DFT results

| Formula | Symmetry | System | Theory | Remark | ω_max(Γ) [1/cm] | lab value |
|---|---|---|---|---|---|---|
| hexagonal niobium monophosphide | P6̄m2, #187 | -2.25% isotropic strain within the (101̄0) plane | DFT-r2SCAN | without LO-TO splitting | 388 | unstrained NbP (I41md): highest zone-centre phonon = 391 cm⁻¹ (single crystal, Raman at room temperature) |
| orthorhombic InGaNSb | Pmm2, #25 | - | DFT-PBE | without LO-TO splitting | 487 | - |
| orthorhombic KAuZrS₃ | Cmcm, #63 | - | PET-OMAD-S+D3(BJ) (machine-learned potential) | without LO-TO splitting | 341 | - |
| trigonal MoTa₂ | P3̄m1, #164 | - | DFT-PBE | without LO-TO splitting | 195 | - |
| tetragonal RuPdZnPb | P4mm, #99 | - | PET-MAD-S 1.6 (machine-learned potential) | without LO-TO splitting | 186 | - |
| cubic ScNbFe₄ | F4̄3m, #216 | - | SevenNet-0 (machine-learned potential) | without LO-TO splitting | 329 | - |
| defect chalcopyrite mercury gallium sulfide | I4̄, #82 | - | DFT-PBE | without LO-TO splitting | 340 | - |
| tetragonal AlCu | P4/mmm, #123 | ε_biax = +2% in the (110) plane, all other strains zero | DFT-r2SCAN | without LO-TO splitting | 247 | - |